HSE06 hybrid DFT run on Ta2MnFe (P4/mmm, tetragonal) (remark: doubtful: it includes the strain energy of another functional's geometry) finished: energy of formation = 0.2 eV per atom
HLE16 run on Sn2ZnO3 (Pmn21, orthorhombic), free-standing 2D crystal, 2-layer finished: mean electron mass = 1.02 electron masses
PET-OMat-S (machine-learned potential) run on WCo3Ni4 (I4/mmm, tetragonal), neutral W vacancy, 32-atom host supercell, chemical potentials taken from the elemental phases finished: defect formation energy = 1.6 eV
r2SCAN meta-GGA run on VNbO4 (Pbcn, orthorhombic) finished: density of states within about 0.4 eV of the Fermi level = 0.218 states/eV per atom, spin polarisation near the Fermi level = 98.93 %, largest spin moment on one atom = 1.524 μB
r2SCAN meta-GGA run on (100) ordered Cs0.5Rb0.5BiS2 surface (C2, monoclinic), 7.8 Å thick film finished: ionization potential = 4.4 eV
r2SCAN meta-GGA run on YbBi2O4I (P4/mmm, tetragonal), neutral Yb vacancy, supercell of 32 atoms (remark: doubtful) finished: density of states within about 0.4 eV of the Fermi level = 1.062 states/eV per atom
r2SCAN+SOC run on Heusler HfNi2Al (Fm-3m, cubic), Zr replacing Hf, 1 of 8 replaced (remark: doubtful: it includes the strain energy of another functional's geometry) finished: substitution energy = 0.1 eV
DD-r2SCANH run on Sc2AlN3 (I4/mmm, tetragonal) finished: theoretical band gap = 1.4 eV
DFT-LDA run on dimagnesium germanide (P31m, trigonal), Zn replacing Mg (4-fold site), 1 of 18 replaced (remark: doubtful: it includes the strain energy of another functional's geometry) finished: substitution energy = 0.4 eV
PBE0 run on ordered Mg0.5Zn0.5O (P63mc, hexagonal), neutral Zn vacancy, supercell of 32 atoms finished: theoretical widest gap near the Fermi level = 2.169 eV, theoretical gap between filled and empty levels = 1.194 eV, net spin moment of the cell = 2 μB, largest spin moment on one atom = 0.511 μB [measured: Mg0.5Zn0.5O (alloy): band gap = 4.5 eV (film, metastable solid solution)]
HISS run on (001) Ti3Zn2O surface (P4132, cubic), 10.1 Å thick film finished: density of states within about 0.2 eV of the Fermi level = 0.393 states/eV per atom
r2SCAN meta-GGA run on Al6As5Se (C2/m, monoclinic) finished: transverse speed of sound in a polycrystal = 3.605 km/s, elastic Debye temperature = 450.5 K
DFT-LDA run on (11-20) wurtzite magnesium monosulfide surface, 10.1 Å thick film (remark: doubtful: it includes the strain energy of another functional's geometry) finished: surface energy = 0.7 J/m²
DFT-LDA run on thortveitite (scandium pyrosilicate), Re replacing Sc, 1 of 8 replaced (remark: doubtful: it includes the strain energy of another functional's geometry) finished: substitution energy = 9.2 eV
PET-OMat-S (machine-learned potential) run on (110) ScAgZn2 surface (Fm-3m, cubic), 4.5 Å thick film finished: surface energy = 1.0 J/m²
DD-r2SCANH run on X1-lutetium monosilicate finished: theoretical widest gap near the Fermi level = 7.750 eV, theoretical gap between filled and empty levels = 7.750 eV [measured: Lu2SiO5 (C2/c): optical gap = 6.6 eV (8 K)]
PBEsol+DMFT run on RhPb2 (I4/mcm, tetragonal) finished: largest lasting moment of a d shell in the paramagnet = 0.080 μB, largest instantaneous moment of a d shell = 1.168 μB, mass enhancement of the quasiparticles = 1.089
r2SCAN meta-GGA run on ordered FeSbSe0.75S0.25 (P1, triclinic) (remark: doubtful) finished: mean electron mass = 3.74 electron masses
HSE06 hybrid DFT run on (0001) Nb3W surface (R-3m, rhombohedral), 4.6 Å thick film finished: density of states within about 0.2 eV of the Fermi level = 0.891 states/eV per atom
r2SCAN meta-GGA run on (110) Hf2ZrCoCu2Al3 surface (Amm2, orthorhombic), 5.6 Å thick film finished: work function = 3.9 eV
r2SCAN meta-GGA run on LaTlI, Sc substituting for La in a sheet, 1 in 8 finished: electron affinity = 3.6 eV
r2SCAN meta-GGA run on 8H-zinc monosulfide (P63mc, hexagonal), Mo replacing Zn (site 2 of 4), 1 of 24 replaced finished: lattice constant a = 3.814 Å, lattice constant c = 24.95 Å, mean distance from the doped site to its 4 nearest neighbours = 2.347 Å, change in volume per atom = 0.357 %
rVV10 run on PbCdSn2S4 (Pm, monoclinic) finished: bulk modulus = 36 GPa
DFT (PBEsol) run on Mg12PtIn3 (P4/mmm, tetragonal), Hg replacing In (site 2 of 2), 1 of 6 replaced finished: density of states within about 0.4 eV of the Fermi level = 0.413 states/eV per atom